DFT results

CdZn3S2Te2 (Pm)
functional: PET-MAD-S 1.6 (machine-learned potential)
Voigt–Reuss–Hill shear modulus: 23.87 GPa
Young's modulus (Voigt–Reuss–Hill average): 62.43 GPa
Poisson's ratio νH in the Hill approximation: 0.308
speed of sound (longitudinal, polycrystalline): 4.089 km s⁻¹
transverse wave speed cT in a polycrystalline solid: 2.155 km s⁻¹
elastic-constant Debye temperature TD: 244.2 K

BeHgMnSe3 (Imm2)
functional: PBEsol+SOC
remark: not the ground state
highest spin moment of any atom: 4.265 μB
maximum absolute local orbital moment: 0.010 μB

MoRuNi2 (I-4m2)
functional: PBEsol
enthalpy of formation: -0.04 eV per atom

SrY2O4 (Fd-3m)
functional: r2SCAN
D_calc: 4.679 g/cm3
average nearest-neighbor distance: 2.307 Å
unit-cell edge length a: 9.779 Å
Y-site bond length averaged over the 6 nearest neighbours: 2.291 Å
experiment: SrY2O4 (Pnma): density = 5.28 g/cm³ (ceramic, 298 K, bulk density of sintered sample, 98.8% dense)

MgCu2SiS4 (Pmn21), biaxially strained by -1.2% in the (010) plane
functional: SCAN+rVV10
volume per atom: 18.1 Å³/atom
experiment: unstrained MgCu2SiS4 (Pmn21): volume = 18.83 Å³/atom (293 K, diffraction)

CsAg2Cl3 (Immm)
functional: PBEsol
enthalpy of formation: -0.99 eV per atom

Gd2AsN (P4/mmm)
functional: HSE06
lowest zone-centre optic mode frequency (negative when imaginary): -183.2 cm-1

TiZr3Ga2 (Fmm2)
functional: HSE12
density of electronic states g(E) within roughly 0.2 eV on either side of the Fermi level: 0.667 states/eV per atom